Compound & Space group & Case & Functional & Result & measured \\
\hline
potassium hexafluorotitanate(IV) & P-3m1 & - & PBE & mean atomic volume 15.6 A^3/atom & volume 14.63 Å³/atom (diffraction) \\
GeSiN2O & P21 & (100) plane strained biaxially by +3% & HSE06@PBE & calculated minimum direct band gap 4.683 eV & - \\